Calculated properties

Compound	Symmetry	System	lab value	Functional	Remark	Result
Ba2NiFeO6	R-3m	pair: Fe Ni	-	PET-OMATPES scaled to r²SCAN, in a cluster expansion on structures that the potential relaxed and DFT didn't	-	order–disorder temperature TOD from a cluster expansion fitted to ML-potential energies and scaled to DFT 2125 K; fractional antisite occupancy at 1000 K from a cluster expansion fitted to a machine-learning interatomic potential and scaled to DFT 1.2 %; ordering energy from an MLIP-based cluster expansion, scaled to DFT 30 meV/atom
MnAuTe₄	P2/m, monoclinic	-	-	DFT (r2SCAN)	-	max. atomic moment 4.11 μB; volume magnetization μ0M 0.27 T; Fermi-level spin polarization magnitude 90 %; E(lowest non-FM order) − E(FM) 24 meV per magnetic atom
CrFe₂AlGe₂	Cmmm, orthorhombic	double counting: fixed, kelvin: 600	-	PBEsol+DMFT at 600 K with a fixed double counting	-	DMFT magnetic-ion character of the band-edge states (lesser of the two edge values, 0 if there is no gap or a broad band defines it) 0.0 %
YSc(BO₃)₂	R3̄, rhombohedral	-	-	DFT (r2SCAN)	-	net spin moment 0.00 μB per atom
RbHBrF	Ima2, orthorhombic	-	-	DFT (r2SCAN)	-	mass per unit volume 3.10 g/cc; energy above the lowest-energy combination of other phases 17 meV/atom; E_coh per atom 3.13 eV per atom
Li₄HgAs₂	C2/m, monoclinic	-	-	DFT (r2SCAN)	-	enthalpy of formation -0.61 eV per atom
KNiInF₆	P3̄1c, trigonal	-	-	r²SCAN+U	the magnetic order is undecided	max. atomic moment 1.75 μB; volume magnetization μ0M 0.16 T; E(lowest non-FM order) − E(FM) 0.0 meV per magnetic atom
Sb₂O₃	P2₁/c, monoclinic	-	Sb2O3 (Fd-3m): volume 17.17 Å³/atom (diffraction)	DFT (r2SCAN)	-	V/N 18.4 Å^3/atom